{"formula": "Ga4 Ti3", "sg": "Immm", "case": "+1% [100] uniaxial strain", "xc": "PET-OMAD-S (machine-learned potential)", "volume [Å³/atom]": 15.5}
{"formula": "MgAg2SnTe4", "sg": "C2", "xc": "HSE", "calculated band gap [eV]": 1.14}
{"formula": "Lu1 Ni1 Si1", "sg": "I4₁md", "xc": "MACE-MPA-0 (machine-learned potential)", "bulk modulus [GPa]": 109}
{"formula": "Mo2 Pt2 Se5 Te3", "sg": "P3m1", "xc": "HSE", "remark": "doubtful: it includes the strain energy of another functional's geometry", "formation energy [eV/atom]": -0.26}
{"formula": "Hf1 Mg1 Te4 Tl2", "sg": "I4̄2m", "xc": "vdW-DF2", "volume [Å³/atom]": 38.6}
{"formula": "Br2 Cl1 Rb3", "sg": "P3̄m1", "xc": "SOGGA11-X", "calculated smallest direct gap [eV]": 6.775}
{"formula": "Co1 Mg2 N4 P1", "sg": "I4̄2m", "xc": "MACE-MPA-0 (machine-learned potential)", "shear modulus (Hill average) [GPa]": 66.23, "Young's modulus (Hill average) [GPa]": 175.8, "highest zone-centre vibration of the computed cell [cm⁻¹]": 758.3, "Poisson's ratio (Hill average)": 0.327, "longitudinal speed of sound in a polycrystal [km/s]": 8.383, "transverse speed of sound in a polycrystal [km/s]": 4.251}
{"formula": "8H-carborundum", "case": "-2.4% isotropic strain within the (112̄0) plane", "xc": "TASK", "hole mass (harmonic mean over directions) [m_e]": 0.538, "experiment": "SiC (6H, P63mc): hole mass = 1 m_e (p-type, Hall measurements)"}
{"formula": "As1 F1 Sr1", "sg": "Cmcm", "case": "in the BaAsF lattice", "xc": "r²SCAN", "mean distance to the nearest neighbour [Å]": 2.566, "mean distance from the Sr site to its 4 nearest neighbours [Å]": 2.600}
{"formula": "WSBr4", "sg": "P-1", "case": "at 0.5 GPa", "xc": "HSE06+D3", "mean electron effective mass [m_e]": 3.27}
{"formula": "Hg1 In7", "sg": "Fm3̄m", "xc": "GGA-PBEsol", "density of states within about 0.2 eV of the Fermi level [states/eV per atom]": 0.382}
{"formula": "SnReSe4", "sg": "P2/m", "xc": "r2SCAN+rVV10", "remark": "doubtful: it includes the strain energy of another functional's geometry", "formation energy [eV/atom]": -0.25}
{"formula": "Bi1 Cd2 In1 O6", "sg": "R3", "xc": "SevenNet-0 (machine-learned potential)", "elastic constant C44 [GPa]": 44.63, "Poisson's ratio (Hill average)": 0.338, "longitudinal speed of sound in a polycrystal [km/s]": 4.927, "transverse speed of sound in a polycrystal [km/s]": 2.439, "elastic Debye temperature [K]": 337.9}
{"formula": "rock-salt TiC", "sg": "Fm-3m", "case": "+0.5% uniaxial strain along [110]", "xc": "r²SCAN", "density [g/cm³]": 4.875, "mean distance to the nearest neighbour [Å]": 2.164, "shortest distance from C to its first shell of neighbours [Å]": 2.164, "longest distance from C to its first shell of neighbours [Å]": 2.171, "mean transverse strain [%]": -0.108, "experiment": "unstrained TiC (cubic, Fm-3m): density = 4.9 g/cm³"}
{"formula": "HfPtMn", "sg": "I4mm", "xc": "PET-OMat-S (machine-learned potential)", "shear modulus (Hill average) [GPa]": 50.41, "Young's modulus (Hill average) [GPa]": 134.0, "highest zone-centre vibration of the computed cell [cm⁻¹]": 201.2, "Poisson's ratio (Hill average)": 0.329, "longitudinal speed of sound in a polycrystal [km/s]": 3.734, "transverse speed of sound in a polycrystal [km/s]": 1.884}
{"formula": "FeSi2", "sg": "I4/mmm", "xc": "PBEsol+SOC", "density of states within about 0.2 eV of the Fermi level [states/eV per atom]": 0.873, "largest spin moment on one atom [μB]": 0.761, "largest orbital moment on one atom, in size [μB]": 0.017}
{"formula": "O4 Pb2 Tc1", "sg": "I4/mmm", "xc": "PBEsol+DMFT", "largest lasting moment of a d shell in the paramagnet [μB]": 1.273, "largest instantaneous moment of a d shell [μB]": 2.085, "mass enhancement of the quasiparticles": 2.748}
{"formula": "Ta2MoFe", "sg": "Fm-3m", "xc": "HSE", "formation energy [eV/atom]": 0.04}
{"formula": "Fe1 Sc4", "sg": "I4/m", "xc": "GGA-PBEsol", "volume [Å³/atom]": 20.1}
{"formula": "ScGaN2", "sg": "R-3m", "xc": "TPSS", "calculated band gap [eV]": 1.47}
{"formula": "MgCdSi2As4", "sg": "Fmm2", "xc": "r²SCAN", "energy relative to the I-4 order [meV/atom]": 91.56}
{"formula": "Au1 Pt1 Sb2", "sg": "P3̄m1", "xc": "HSE", "formation energy [eV/atom]": -0.32}
{"formula": "Cr1 La2 Mg1 O6", "sg": "R3̄", "xc": "revTPSS", "net magnetic moment [μB/atom]": 0.20}
{"formula": "Co3 Cu4 Fe3", "sg": "P3m1", "xc": "r2SCAN+rVV10", "net magnetic moment [μB/atom]": 1.35}
{"formula": "3R-tantalum(IV) sulfide", "case": "-1% isotropic strain within the (0001) plane", "xc": "rev-vdW-DF2", "density of states within about 0.2 eV of the Fermi level [states/eV per atom]": 0.760, "mean Fermi velocity [10⁵ m/s]": 2.669, "energy relative to the unstrained cell [meV/atom]": 3.339, "mean in-plane stress, positive in tension [GPa]": -2.724}
{"formula": "C12H14N4O2", "sg": "P21/c", "case": "at 3 GPa", "xc": "HLE16", "mean electron effective mass [m_e]": 3.32}
{"formula": "H8 Si1", "sg": "I4̄m2", "case": "at a pressure of 0.5 GPa", "xc": "GW (G0W0 from r2SCAN)", "calculated smallest direct gap [eV]": 11.16}
{"formula": "Co4PtCu", "sg": "Pmm2", "xc": "EAM (force field)", "shear modulus (Hill average) [GPa]": 54.77, "Young's modulus (Hill average) [GPa]": 149.0, "Poisson's ratio (Hill average)": 0.360, "longitudinal speed of sound in a polycrystal [km/s]": 4.623, "transverse speed of sound in a polycrystal [km/s]": 2.163, "elastic Debye temperature [K]": 319.5}
{"formula": "double perovskite barium ferromolybdate", "sg": "Fm3̄m", "case": "-0.8% isotropic strain within the (110) plane", "xc": "r²SCAN", "density of states within about 0.2 eV of the Fermi level [states/eV per atom]": 0.178, "spin polarisation near the Fermi level [%]": -100, "largest spin moment on one atom [μB]": 3.889, "energy relative to the unstrained cell [meV/atom]": 1.846, "mean in-plane stress, positive in tension [GPa]": -2.552, "experiment": "unstrained Ba2FeMoO6 (Fm-3m): ordered moment = 4.1 μB (for Fe, 10 K, neutron powder diffraction)"}
{"formula": "Ba2 Pb1 Ru1 S6", "sg": "P4/mmm", "case": "at a pressure of 3 GPa", "xc": "HSE", "density of states within about 0.2 eV of the Fermi level [states/eV per atom]": 0.154, "largest spin moment on one atom [μB]": 2.130}
{"formula": "Fe6 Pd1 Pt1", "sg": "Cm", "xc": "EAM (force field)", "bulk modulus [GPa]": 148}
{"formula": "Ba6 O2 Si1 Sn1", "sg": "P4/mmm", "xc": "SevenNet-l3i5 (machine-learned potential)", "remark": "without LO-TO splitting", "highest zone-center phonon frequency [cm-1]": 233}